{"formula": "ordered GaP₀.₂₅As₀.₇₅", "sg": "Pc", "case": "+3% biaxial strain in (010), no Poisson relaxation", "xc": "r²SCAN", "calculated electronic band gap [eV]": 0.71, "observed": "GaP0.25As0.75 (alloy, F-43m): band gap = 1.72 eV (film, photoluminescence)"}
{"formula": "AlScLa₂O₆", "sg": "R3̄", "xc": "LDA", "remark": "without LO-TO splitting", "highest phonon wavenumber at q = 0 (without LO–TO splitting) [1/cm]": 743}
{"formula": "rocksalt lead telluride", "xc": "GFN1-xTB (tight binding)", "volume per atom [Å³/atom]": 30.2, "observed": "volume = 29.18 Å³/atom (diffraction)"}
{"formula": "ordered Zr₀.₅Ti₀.₅O₂", "sg": "P2/c", "xc": "PBEsol", "enthalpy of formation [eV/atom]": -3.30, "observed": "ZrTiO4 (Pbcn): formation enthalpy = -2024.1 kJ/mol (298 K)"}
{"formula": "Ni₂PbO₃", "sg": "Cmmm", "case": "at 6 GPa", "xc": "PBEsol", "remark": "doubtful", "volume per atom [Å³/atom]": 12.5}
{"formula": "Ta₂LiKO₆", "sg": "Pmm2", "case": "uniaxial [010] strain of +0.8%", "xc": "LAK", "calculated lowest direct band-gap energy E_dir [eV]": 2.925}
{"formula": "Sc₇Mg", "sg": "P6̄m2", "case": "-2.4% (0001) biaxial strain", "xc": "LDA", "volume per atom [Å³/atom]": 21.7}
{"formula": "TiV2WN4", "sg": "Pmm2", "xc": "PBE", "length of lattice vector a [Å]": 2.818, "b [Å]": 5.456, "lattice parameter c [Å]": 4.864, "mass density [g cm⁻³]": 8.650, "average nearest-neighbor distance [Å]": 2.108, "shortest W nearest-neighbour distance [Å]": 2.093}
{"formula": "KNbO3", "sg": "Pm-3m", "case": "at 6 GPa", "xc": "PBEsol", "volume per atom [Å³/atom]": 12.3, "observed": "KNbO3 (P4mm) at ambient pressure: volume = 12.98 Å³/atom (diffraction)"}
{"formula": "ordered Sc₀.₈In₀.₂N", "sg": "I4/m", "case": "-1% (001) biaxial strain", "xc": "r²SCAN", "calculated electronic band gap [eV]": 1.32}
{"formula": "Zr3NbN4", "sg": "Cmmm", "case": "+1.12% shear strain between [001] and [010]", "xc": "PET-MAD-S 1.6 (machine-learned potential)", "energy relative to the unstrained structure [meV atom⁻¹]": 0.349, "τ [GPa]": 0.830}
{"formula": "B2 TiCo", "xc": "LDA", "N(E) within ~0.2 eV of E_F [states/eV per atom]": 1.300, "Fermi-surface average of v_F [10⁵ m/s]": 3.388, "maximum spin magnetic moment on a single atom [Bohr magnetons]": 0.001}
{"formula": "ordered Ga₀.₄Al₀.₆As", "sg": "R3m", "case": "-3% (101̄0) biaxial strain", "xc": "PBE", "calculated electronic band gap [eV]": 0.92}
{"formula": "Ni₆FeMn", "sg": "P4/mmm", "case": "+1.6% (001) biaxial strain", "xc": "MACE-MPA-0 (machine-learned potential)", "volume per atom [Å³/atom]": 11.4}
{"formula": "hafnium silicate", "sg": "P2", "xc": "PBEsol", "electron band mass [m₀]": 0.61}
{"formula": "Mg2TiSiO6", "sg": "R3", "xc": "LDA", "enthalpy of formation [eV/atom]": -3.10}
{"formula": "MnP-type NiSi", "sg": "Pnma", "case": "-1.5% biaxial strain in the (100) plane", "xc": "PBE", "length of lattice vector a [Å]": 5.256, "b [Å]": 3.300, "lattice parameter c [Å]": 5.538, "mass density [g cm⁻³]": 6.000, "average nearest-neighbor distance [Å]": 2.284, "shortest Ni nearest-neighbour distance [Å]": 2.284, "observed": "NiSi (orthorhombic Pnma): a = 5.178, b = 3.331 Å (Pnma setting, powder XRD, on the paper's own axes); unstrained NiSi (orthorhombic, Pnma): density = 5.97 g/cm³ (calculated from X-ray lattice constants)"}
{"formula": "TiAlSb2", "sg": "P-4m2", "xc": "WC", "enthalpy of formation [eV/atom]": 0.13}
{"formula": "Cu₂CdO₃", "sg": "P3m1", "xc": "PBEsol", "mass density [g cm⁻³]": 6.333, "average nearest-neighbor distance [Å]": 1.987, "length of lattice vector a [Å]": 3.269, "lattice parameter c [Å]": 16.29, "⟨d_NN⟩ (Cu site, 4-fold coordination) [Å]": 1.953}
{"formula": "iron", "sg": "Im3̄m", "xc": "PBEsol", "elastic stiffness coefficient c12 [GPa]": 169.6, "elastic stiffness coefficient c44 [GPa]": 122.4, "maximum spin magnetic moment on a single atom [Bohr magnetons]": 2.102, "isotropic Poisson ratio (VRH)": 0.302, "speed of sound (longitudinal, polycrystalline) [km/s]": 6.388, "v_t (polycrystal) [km/s]": 3.399, "observed": "C12 = 135 GPa (α, single crystal, 298 K), C44 = 116 GPa (α, 298 K), ordered moment = 2.2 μB (bcc, for Fe, 0 K, neutron diffraction), Poisson's ratio = 0.28 (welded), longitudinal speed of sound = 5960 m/s (298 K, Armco iron), transverse speed of sound = 3.24 km/s (polycrystal, 295 K)"}
{"formula": "MgBaNa₂P₂O₈", "sg": "P3̄", "xc": "HSE06@PBE", "calculated lowest direct band-gap energy E_dir [eV]": 7.072}
{"formula": "ordered Al₀.₅Ga₀.₅N", "sg": "P4/mmm", "case": "in the ScGaN₂ lattice", "xc": "PET-OMat-S (machine-learned potential)", "elastic stiffness coefficient c44 [GPa]": 189.4}
{"formula": "Ge3C", "sg": "P-4m2", "case": "-2% uniaxial strain along [100]", "xc": "GFN1-xTB (tight binding)", "N(E) within ~0.2 eV of E_F [states/eV per atom]": 0.074, "energy relative to the unstrained structure [meV atom⁻¹]": 3.105, "uniaxial stress (tension positive) [GPa]": -2.688}
{"formula": "silver chromite", "sg": "C2/m", "case": "-1% (100) biaxial strain", "xc": "PBEsol", "length of lattice vector a [Å]": 5.009, "b [Å]": 2.935, "lattice parameter c [Å]": 6.367, "mass density [g cm⁻³]": 6.980, "average nearest-neighbor distance [Å]": 1.995, "shortest Ag nearest-neighbour distance [Å]": 2.087, "observed": "unstrained AgCrO2 (delafossite type, R-3m): density = 6.63 g/cm³"}
{"formula": "Ni₂H", "sg": "R3̄m", "xc": "LAK", "calculated electronic band gap [eV]": 0.00}
{"formula": "Al₂NiRu", "sg": "Cmmm", "xc": "PBE+D2", "N(E) within ~0.2 eV of E_F [states/eV per atom]": 0.242}
{"formula": "SrTiO3", "sg": "P4/mbm", "xc": "PBE", "volume per atom [Å³/atom]": 12.2, "observed": "SrTiO3 (Pm-3m): volume = 11.91 Å³/atom (diffraction)"}
{"formula": "ZnMn₂Ni", "sg": "P4/mmm", "xc": "PBEsol", "elastic stiffness coefficient c12 [GPa]": 20.55, "elastic stiffness coefficient c13 [GPa]": 132.9, "elastic stiffness coefficient c33 [GPa]": 186.6, "elastic stiffness coefficient c44 [GPa]": 117.5, "maximum spin magnetic moment on a single atom [Bohr magnetons]": 3.099, "isotropic Poisson ratio (VRH)": 0.312}
{"formula": "α-lead(II) oxide", "xc": "r²SCAN+rVV10", "calculated electronic band gap [eV]": 1.48, "observed": "band gap = 1.94 eV (300 K, optical absorption)"}
{"formula": "Sn₂ZrBa₃O₉", "sg": "P4/mmm", "case": "in the Ba₃ZrTi₂O₉ lattice", "xc": "HSE06", "calculated lowest direct band-gap energy E_dir [eV]": 4.434}
{"formula": "GeSiO4", "sg": "Cmmm", "case": "-0.5% biaxial strain in the (100) plane", "xc": "rigid-ion Morse (force field)", "volume per atom [Å³/atom]": 8.8}
{"formula": "Sb₂SeTe₂", "sg": "R3m", "case": "uniaxial [112̄0] strain of -1%", "xc": "PBE+D3(BJ)", "calculated lowest direct band-gap energy E_dir [eV]": 0.214, "observed": "unstrained Sb2SeTe2 (alloy, R-3m): band gap = 0.38 eV (4.2 K, infrared transmission)"}